Computed values

At the LDA (VWN) level, Co2PtNi (Pmmm) shows an electronic density of states near the Fermi level (within about 0.2 eV) of 1.154 states/eV per atom, a Fermi-surface average of v_F of 2.795 10⁵ m/s, a spin polarization around the Fermi energy of -69.00 % and a maximum local spin moment of 1.730 μ_B.
According to optB88-vdW, delafossite copper scandium oxide (No. 166) (pressure: 6 GPa) has a volume per atom of 12.6 Å³ per atom. Measurements on CuScO2 (R-3m) at ambient pressure find a volume of 12.75 Å³/atom (diffraction).
At the GGA-PBE level, SRO (No. 140) (-2.4% biaxial strain parallel to (001)) shows an electronic density of states near the Fermi level (within about 0.2 eV) of 0.461 states/eV per atom, a spin polarization around the Fermi energy of -24.08 %, a maximum local spin moment of 1.289 μ_B, a total energy per atom referenced to zero strain of 13.27 meV/atom and an average of the two in-plane principal stresses (tension taken as positive) of -7.135 GPa. As measured, unstrained SrRuO3 (perovskite, Pnma) has an ordered moment of 1.4 μB (for Ru, neutron diffraction).
According to HSE06@PBE, InGaAlN3 (P3m1) (+3.6% uniaxial strain along [0001]) has a calculated band-gap energy of 1.23 eV.
At the MACE-MPA-0 (machine-learned potential) level, GaCu2InO4 (No. 164) shows a bulk modulus B_0 of 129 GPa.
According to r²SCAN, a sheet of As6SSe4Te4 (remark: doubtful) has a m_h* (harmonic average over directions) of 0.433 m0.
According to PET-OMat-S (machine-learned potential), LiNbO3-type lithium tantalate ([0001] axis strained uniaxially by +1.6%) has a volume per atom of 10.9 Å³ per atom. Experiment gives unstrained LiTaO3 (R3c) a volume of 10.57 Å³/atom (293 K, diffraction).
At the GGA-PBEsol level, CaCoNiP2 (I-4m2) shows a volumetric mass density of 5.330 g/cc, a nearest-neighbor distance averaged over all atoms of 2.381 angstrom, an a-axis length of 3.830 angstrom, a cell length c of 9.329 angstrom and an average distance from the P site to its 4 nearest neighbors of 2.238 angstrom.
At the GGA-PBEsol level, Ba2BiTaO6 (R-3) shows a volume per atom of 15.7 Å³ per atom.
According to HSE, 6H-silicon carbide (-0.8% biaxial strain parallel to (0001)) has a calculated band-gap energy of 2.93 eV. As measured, unstrained SiC (6H, P63mc) has a band gap of 3.02 eV (indirect).
At the GGA-PBE level, Hf3TiCN3 (No. 99) (+1% biaxial strain parallel to (110)) shows a volume per atom of 11.6 Å³ per atom.
At the GGA-PBEsol level, Ca2SiO4 (P63mc) shows an energy relative to the Pnma phase of 237.2 meV/atom.
At the SevenNet-0 (machine-learned potential) level, BaCaRu2O6 (Imm2) shows a heat of formation of -1.76 eV atom⁻¹.
According to GGA-PBE, SnGe2Si5 (No. 160) has a volume per atom of 23.0 Å³ per atom.
At the GGA-PBE level, HfO2 (P42/nmc) (-1% uniaxial strain along [001]) shows a total energy per atom referenced to zero strain of 1.031 meV/atom and a longitudinal stress in uniaxial tension (+) or compression (−) of -2.912 GPa.
At the HSE06@PBE level, W2TeO9 (No. 65) shows a calculated minimum direct energy gap of 3.124 eV.